Ca3Cd (Cmcm), on the lattice of Ca3Zn by DFT-PBEsol → average DOS within approximately ±0.2 eV of the Fermi level 1.155 states/eV per atom
Ag7Pb3 (C2/m), at 2.5 GPa by DFT-r2SCAN → cell volume per atom 20.1 Å³ per atom
triclinic C₇H₃ClN₂O₂ (P1̄), (001) in-plane biaxial strain of +2.25% by HSE06+D3 → cell volume per atom 13.1 Å³ per atom; vs experimental value: unstrained C7H3ClN2O2 (P-1): volume 12.91 Å³/atom (294 K, diffraction)
CTe2 (Pbcn) by DD-RSH-CAM → calculated minimum direct band gap 1.702 eV
HfZrNi2Si4 (P4mm), at 6 GPa by PBEsol+DMFT → largest local d moment surviving at long times in the paramagnet 0.089 μB, largest instantaneous d-shell magnetic moment 0.989 μB, quasiparticle mass enhancement 1/Z 1.142
monoclinic SnGeO₄ (P2₁/c) by HSEsol → calculated band gap 2.87 eV
AlB2-type VB2 (P6/mmm), -1.6% biaxial strain in the (0001) plane by PET-OMat-S (machine-learned potential) → frequency of the lowest Γ-point optical mode (negative values denote imaginary frequencies) 471.3 cm-1
Ta2V2CrRh (P2/m) by DFT-HSE06 → average DOS within approximately ±0.4 eV of the Fermi level 0.447 states/eV per atom
monoclinic NbMn₂Te₄ (C2/m) by PBEsol+DMFT → calculated band gap 0.00 eV
rhombohedral CuB₂SiO₆ (R3̄) by CHGNet 0.3.0 (machine-learned potential) → cell volume per atom 8.5 Å³ per atom
hexagonal Ir₆NbTa (P6̄m2) by PBEsol+DMFT → largest local d moment surviving at long times in the paramagnet 0.000 μB, largest instantaneous d-shell magnetic moment 1.701 μB, quasiparticle mass enhancement 1/Z 1.004
hexagonal AlTi₄C₂Se (P6̄m2) by r2SCAN+rVV10 → calculated band gap 0.00 eV
K2ScTlBr6 (R3) by PET-MAD-S 1.6+D3(BJ) (machine-learned potential) → cell volume per atom 35.2 Å³ per atom
triclinic Cd₄ZnS₄Se (P1), under uniaxial strain of -0.5% in the [010] direction by DFT-r2SCAN → cell volume per atom 24.7 Å³ per atom
orthorhombic CoLi₃C₄ (Immm) by HSEsol → calculated band gap 0.00 eV
monoclinic CdLi₄N₂ (C2/m), (0001) in-plane biaxial strain of +2.4% by DFT (LDA) → calculated band gap 0.67 eV